First-principles data

crystal, space group, case, method, remark, result, expt.
Al₂GaN₃, "Imm2, No. 44", external pressure of 5 GPa, DFT-PBEsol, -, lowest zone-centre optic mode frequency (negative when imaginary) 210.6 1/cm; mean electronic dielectric constant ε_∞ 4.947; n_∞ (orientational average) 2.224, "Al2GaN3 (alloy, P63mc): refractive index 2.211 (film, along c, prism coupling at 632.8 nm)"
ordered Ca₃Mg₀.₅Cd₁.₅In₀.₅Ga₀.₅, "I4mm, No. 107", -, SevenNet-l3i5 (machine-learned potential), -, incompressibility 31 GPa, -
GaAl3P2As2, Pmm2, at 1.5 GPa, TASK, -, computed smallest valence-to-conduction band gap at the same k-point 2.334 eV, -
Ga2AlNP2, Imm2, -1% biaxial strain in the (001) plane, DFT (r2SCAN), -, average volume per atom 17 Å³/atom, -
InScCu₂S₃Te, "P1, No. 1", -, PET-OMat-S (machine-learned potential), doubtful: the cell and its end members may not have kept one structure, excess enthalpy over a mechanical mixture of C2 Cu₂In₂S₃Te and C2 Cu₂Sc₂S₃Te 31.88 meV/atom, -
NbV2In3, C2/m, -, PET-OMAD-S (machine-learned potential), -, incompressibility 135 GPa, -
VBrCl, "P3m1, No. 156", -, rVV10, not the ground state, lowest zone-centre optic mode frequency (negative when imaginary) 150.6 1/cm, -
W₂NbC, "Cmcm, No. 63", -, HSE12s, -, computed band-gap energy 0.0 eV, -
LiAg, Fd-3m, -, DFT (r2SCAN), -, enthalpy of formation -0.1 eV atom⁻¹, -
RhV, "Cmmm, No. 65", [001] axis strained uniaxially by -0.8%, hybrid DFT (HSE06), without LO-TO splitting, highest phonon wavenumber at q = 0 (without LO–TO splitting) 367 1/cm, -
Bi₂Ru₃Ti₂, "R3m, No. 160", -, PET-MAD-S 1.6 (machine-learned potential), -, average volume per atom 18 Å³/atom, -
GaAu₂AgBa, "I-4m2, No. 119", -, PET-OMat-S (machine-learned potential), -, incompressibility 57 GPa, -